Simulation summary

Formula; Symmetry; Case; Theory; Remark; Result; experiment
CoPtO2; R-3m; -; DFT (PBEsol); -; "average DOS within approximately ±0.2 eV of the Fermi level 1.087 states/eV per atom; ⟨vF⟩ 2.149 10⁵ m/s"; -
LiAgTa2O6; R32; +3% biaxial strain in the (0001) plane; DFT (PBE); doubtful; average electron effective mass 0.60 m_e; -
MoS₄Zr; -; atomically thin sheet, under an in-plane biaxial strain of +1%; DFT (PBEsol); -; "average DOS within approximately ±0.2 eV of the Fermi level 0.593 states/eV per atom; strain energy Es 2.442 meV/atom; mean in-plane stress (σxx + σyy)/2 (negative in compression) 1.282 N/m"; -
TiRuWN3; Pm; -; r²SCAN+rVV10; doubtful: it includes the strain energy of another functional's geometry; formation energy -0.63 eV atom⁻¹; -
Ag2CuO3; C2/c; -; MACE-MPA-0 (machine-learned potential); -; "G_VRH 13.83 GPa; VRH-averaged elastic modulus E 39.46 GPa"; -
rhombohedral ordered Sc₀.₅In₀.₅N; No. 166; -4.5% [0001] uniaxial strain, lateral dimensions fixed; optB88-vdW; -; lowest zone-centre optic mode frequency (negative when imaginary) 158.2 cm^-1; -
SnSi4C5; I-4m2; -; DFT (PBEsol); -; formation energy 0.00 eV atom⁻¹; -
rutile germanium dioxide; No. 136; -; HSE06@PBE; -; computed band gap Eg 2.96 eV; band gap 4.68 eV (rutile)
rhombohedral ordered Nb₀.₅Ta₀.₅; No. 166; -; PW91; -; average DOS within approximately ±0.2 eV of the Fermi level 1.399 states/eV per atom; -
beta-tin nitride; -; -2% (0001) biaxial strain; SCAN; -; average volume per atom 16.2 A^3/atom; -
trigonal CHf₅N₅Nb; No. 156; 4 GPa; DFT (PBE); -; "lattice constant a 3.201 angstrom; cell length c 15.61 angstrom; theoretical density 12.80 g/cc; ⟨dNN⟩ 2.250 angstrom; minimum first-shell distance around Nb 2.246 angstrom; distance from niobium to the furthest atom in its first coordination sphere 2.250 angstrom"; -
rhombohedral ordered SnS₁.₂₅Se₀.₇₅; No. 160; -2.25% [1-100] uniaxial strain; GLLB-SC; -; computed smallest valence-to-conduction band gap at the same k-point 1.267 eV; unstrained SnS1.25Se0.75 (alloy, P-3m1): optical gap 1.71 eV (300 K, piezoreflectance)
hexagonal BGeIn; No. 194; -; DFT (PBEsol); -; formation energy 0.42 eV atom⁻¹; -
hexagonal AlC₆Ta₈Zr; No. 187; +1.6% (0001) biaxial strain; DFT (PBEsol); -; "average DOS within approximately ±0.4 eV of the Fermi level 0.410 states/eV per atom; strain energy Es 10.54 meV/atom; mean in-plane normal stress in the tension-positive convention 7.893 GPa"; -
TiTa2NbN4; R3m; -; PET-MAD-S 1.6 (machine-learned potential); -; "G_VRH 103.0 GPa; VRH-averaged elastic modulus E 270.3 GPa; elastic stiffness constant C11 349.0 GPa; elastic stiffness constant C12 150.2 GPa; elastic stiffness constant C13 199.9 GPa; elastic stiffness constant C33 365.8 GPa"; -
Ga3AlP3As; Cm; +3% biaxial strain in the (001) plane, other dimensions held; DFT (r2SCAN); -; average electron effective mass 0.11 m_e; -
rhombohedral SrTiO₃ (strontium titanate); No. 160; -; DFT (PBEsol); -; average volume per atom 11.8 A^3/atom; SrTiO3 (Pm-3m): volume 11.91 Å³/atom (diffraction)
monoclinic Au₂P₃; No. 12; +4.5% [001] uniaxial strain; PET-OMat-S (machine-learned potential); -; average volume per atom 19.7 A^3/atom; unstrained Au2P3 (C2/m): volume 18.77 Å³/atom (diffraction)
Ge3Si3N8; Cc; -1.5% biaxial strain in the (100) plane, other dimensions held; DFT (PBEsol); -; "⟨dNN⟩ 1.754 angstrom; minimum first-shell distance around N 1.720 angstrom; distance from nitrogen to the furthest atom in its first coordination sphere 1.845 angstrom"; -
monoclinic ordered Sn₀.₅Si₀.₅O₂; No. 5; 1.5 GPa; rigid-ion Morse (force field); doubtful: it relaxed to a cell whose proportions differ from the given one's by over 8%; average volume per atom 18.5 A^3/atom; -
orthorhombic ordered Nb₀.₇₅Ta₀.₂₅O₂; No. 21; -; DFT (r2SCAN); -; average volume per atom 12.0 A^3/atom; -
rhombohedral Sb₂Te₃ (antimony telluride); No. 166; (0001) plane strained biaxially by +2%, remaining dimensions unchanged; PET-MAD-S 1.6+D3(BJ) (machine-learned potential); -; "strain energy Es 6.198 meV/atom; mean in-plane normal stress in the tension-positive convention 1.446 GPa"; -
PbZnSeTe; Fmmm; -; DFT (PBEsol); -; distance from lead to the furthest atom in its first coordination sphere 2.923 angstrom; -
trigonal CdSSeZn; No. 156; (0001) plane strained biaxially by -2.25%, remaining dimensions unchanged; Stillinger-Weber (force field); without LO-TO splitting; highest optical phonon frequency at Γ 445 cm^-1; -
cubic WO₃ (tungsten trioxide); No. 221; -; DFT (PBE); doubtful; formation energy -2.13 eV atom⁻¹; formation enthalpy -843 kJ/mol (ReO3 type)
hexagonal FeN₃Sr₃; No. 176; -; DFT (PBE); not the ground state; "average DOS within approximately ±0.4 eV of the Fermi level 0.283 states/eV per atom; spin polarisation near the Fermi level 15.16 %; highest spin moment of any atom 1.531 Bohr magnetons"; -
Na2LiS3; Amm2; -; DFT (PBEsol); -; average volume per atom 20.1 A^3/atom; -
trigonal ordered AlP₀.₅As₀.₅; No. 156; -; DFT (PBE); -; bulk modulus 75 GPa; -
cubic PtSnY; No. 216; -; DFT-LDA; doubtful: it includes the strain energy of another functional's geometry; formation energy -1.06 eV atom⁻¹; -
In2PAs; P-4m2; +2% biaxial strain in the (110) plane, other dimensions held; PET-OMAD-S (machine-learned potential); -; "strain energy Es 8.123 meV/atom; mean in-plane normal stress in the tension-positive convention 2.337 GPa"; -
orthorhombic Ba₄Co₆O₁₆Se; No. 42; -; DFT (r2SCAN); -; highest spin moment of any atom 2.860 Bohr magnetons; -
monoclinic SiO₂ (silica); No. 9; -3% [100] uniaxial strain; DFT (PBEsol); doubtful; mh* (harmonic average over directions) 2.181 m_e; -